Q: What does r2SCAN+U give for monoclinic FeLi2O4Si in #14?
A: The formation energy from the elements is -2.5 eV/atom.

Task: estimate the r2SCAN+SOC result for Co4MgTi in #216.
Answer: magnetization due to electron spin 0.79 T

Task: estimate the DFT-HSE06 result for PtSSb in #198.
Answer: theoretical band gap with SOC 0.00 eV
In experiments on it, the band gap is 0 eV (a metal, no gap).

Task: estimate the DFT-r2SCAN result for Ir2MgSi2Zn3 in #156.
Answer: average Bader charge of Mg 1.62 e, average Bader charge of Ir -2.43 e, average Bader charge of Zn 0.36 e and average Bader charge of Si 1.08 e

Task: estimate the r2SCAN+U+rVV10 result for Br12V2W in #12.
Answer: conduction-band effective mass along b 1.0 m0, me* along a 1.1 m0 and electron effective mass along the c axis 31 m0

Task: estimate the DFT-r2SCAN result for Er2RhSi3 in #194 (remark: metallic, and in good metals electrons carry most of the heat).
Answer: ratio of bulk to shear moduli (K/G) 1.49, longitudinal wave speed cL 5.34 km/s, vt 3.18 km/s, Debye sound velocity vD 3.52 km/s, θD 396 K and minimum lattice thermal conductivity 0.93 W/m-K

Task: estimate the DFT-r2SCAN result for CdNi in #227.
Answer: reflectance (λ = 450 nm) 55 %, reflectance (λ = 550 nm) 59 %, reflectance (λ = 633 nm) 66 % and reflectance (λ = 650 nm) 67 %

Q: What does r2SCAN+U+rVV10 give for CsTiSn2Cl8 in P-1?
A: The absolute local spin moment on Ti including SOC is 0.81 Bohr magnetons and the total spin magnetic moment with spin-orbit coupling is 1.00 μB per formula unit.

Q: What does DFT-r2SCAN give for Mo4PdTa5 in #123?
A: The resistivity × MFP, worst axis is 18.5 ×10⁻¹⁶ Ω m².

Task: estimate the DFT-r2SCAN result for As3Ba2Pd4Sn in #115.
Answer: spectral width of the hyperbolic regime 0.00 eV and average interband ε₂ between 800 and 2500 nm 30

Q: What does DFT-r2SCAN give for PdPtTi2 in #65?
A: The average atomic basin volume of titanium from Bader analysis is 10.2 Å^3, the average atomic basin volume of palladium from Bader analysis is 19.2 Å^3 and the average atomic basin volume of platinum from Bader analysis is 21.9 Å^3.

Task: estimate the DFT-r2SCAN result for Cl2La2MgN2 in #139.
Answer: energy spacing of the two uppermost valence bands 0.95 eV

Task: estimate the DFT-r2SCAN result for Ag2Cl2F4Ir in #2.
Answer: hole effective mass at 16° from the normal to the ac plane 0.98 m0, mh at 22° to [001] 1.3 m0 and hole eff. mass (23° from a) 2.3 m0

Task: estimate the r2SCAN+rVV10 shifted to the HSE06 gap result for Cl6CsNp in #166.
Answer: direct absorption onset at α = 1 μm⁻¹ 2.80 eV, theoretical energy difference ΔE (absorption onset minus band gap) 0.14 eV, direct absorption onset at α = 10 μm⁻¹ 3.70 eV, α_dir(589 nm) 0.00 per μm and ideal solar cell efficiency for a 0.5 μm thick absorber with direct absorption only 3.4 %

Task: estimate the DFT-r2SCAN result for Mg2Sr3 in #127.
Answer: C11 27.3 GPa, C12 10.8 GPa, C13 16.4 GPa, C33 20.5 GPa, C44 14.8 GPa and C66 9.2 GPa

Q: What does r2SCAN+SOC give for Fe4P2Sc in #136?
A: The magnetocrystalline anisotropy energy per unit volume is 0.74 MJ/m³, the MAE is 0.10 meV per magnetic atom, the μ₀H_K is 1.5 T, the dimensionless magnetic hardness (κ) is 0.76, the theoretical limit of the magnetic energy product (BH)_max is 318 kJ/m³ and the magnetization due to electron spin is 1.26 T.

Q: What does DFT-r2SCAN give for Sc3SeTe in #11?
A: The average atomic basin volume of scandium from Bader analysis is 15.3 Å^3, the average atomic basin volume of tellurium from Bader analysis is 37.5 Å^3 and the average atomic basin volume of selenium from Bader analysis is 29.5 Å^3.

Task: estimate the DFT-r2SCAN result for AmB6Ba2O12 in #148.
Answer: effective valence band density of states (300 K) 2.3e+21 per cm³ and energy separation to the next valence band of the same spin 0.00 eV

Task: estimate the r2SCAN+rVV10 result for MgSeO3·6H2O in #146.
Answer: Vzz(Mg) 0.005 ×10²¹ V/m², EFG asymmetry parameter η at the Mg site 0.00, magnitude of CQ(Mg) 0.024 MHz, highest nuclear quadrupole resonance frequency of magnesium 0.007 MHz, Vzz(Se) -36.1 ×10²¹ V/m² and EFG asymmetry parameter η at the Se site 0.00

Q: What does DFT-r2SCAN give for Mg2PaS6Sc in #146?
A: The energy spacing of the two uppermost valence bands is 0.06 eV.

Task: estimate the r2SCAN+U shifted to the HSE06 gap result for CrLiO4Pd in #74.
Answer: long-wavelength limit of the optical refractive index n∞ 2.42, optical permittivity ε_opt 5.84, refractive index n (λ = 589 nm) 2.61, Δn(λ → ∞) 0.155, birefringence at a wavelength of 589 nm 0.194 and direct absorption onset at α = 1 μm⁻¹ 2.77 eV

Q: What does r2SCAN+rVV10 give for Ho3Na4Se8Tm in #166?
A: The in-plane (ab) hole effective mass is 0.52 m0 and the hole mass parallel to the c-axis is 3.0 m0.

Task: estimate the r2SCAN+rVV10 result for C11H7Br2N5O6 in #2.
Answer: energy spacing of the two uppermost valence bands 0.00 eV

Task: estimate the r2SCAN+U result for Cl7Na3U in #1.
Answer: electron effective mass along a direction 11° from [011] 24 m0 and mn* at 17° to the bc-plane normal 39 m0